DFT results

Calculations on S3 Tm4 (Cmmm, orthorhombic) with r²SCAN (remark: 4f levels left out) yield a calculated VBM–CBM gap of 0.00 eV.
With HSE06+D3, we obtain for Ca1 O3 Pb2 (Pnma, orthorhombic) a calculated VBM–CBM gap of 2.54 eV.
With HSE06, we obtain for LaRhSbO6 (P312) a calculated VBM–CBM gap of 1.71 eV.
Calculations on As1 Cd1 Ge1 P1 (I2_12_12_1, orthorhombic) with HSE06 yield a calculated VBM–CBM gap of 1.05 eV.
With r²SCAN, we obtain for Cd5 Li2 O5 (C2/m, monoclinic) a calculated VBM–CBM gap of 0.00 eV.
Calculations on Cd2SnSe4 (I-4) with DD-RSH-CAM with spin-orbit coupling yield a calculated VBM–CBM gap of 1.88 eV.
With HSE06, we obtain for Ho3 O6 Sc1 (Ia-3, cubic) (remark: 4f levels left out) a calculated VBM–CBM gap of 5.38 eV.
Calculations on CuPt-ordered GaAlAs2 (R3m, rhombohedral) with G0W0 with spin-orbit coupling yield a calculated VBM–CBM gap of 1.79 eV.
With HSE06, we obtain for Cl6 Mo1 Na1 Rb2 (Fm-3m, cubic) a calculated VBM–CBM gap of 3.57 eV.
Calculations on Cr5 Li4 O16 Ti3 (P2, monoclinic) with r2SCAN+U yield a calculated VBM–CBM gap of 0.39 eV.
With HSE06, we obtain for N3 Na1 Si2 (Cmc2_1, orthorhombic) a calculated VBM–CBM gap of 5.76 eV.
Calculations on Ge2 S2 Se1 (Cc, monoclinic) with HSE06 yield a calculated VBM–CBM gap of 2.20 eV.
With r2SCAN+rVV10, we obtain for Mg2HgZnSe4 (I-42m) a calculated VBM–CBM gap of 1.62 eV.
With HSE06, we obtain for Ca3BiI3 (Pm-3m) a calculated VBM–CBM gap of 2.05 eV.
With DD-r2SCANH with spin-orbit coupling, we obtain for chalcopyrite CdSiAs2 a calculated VBM–CBM gap of 1.46 eV. When it is measured, the band gap is 1.55 eV.
With DD-r2SCANH with spin-orbit coupling, we obtain for CaYO(BO3) (Pnma) a calculated VBM–CBM gap of 7.70 eV.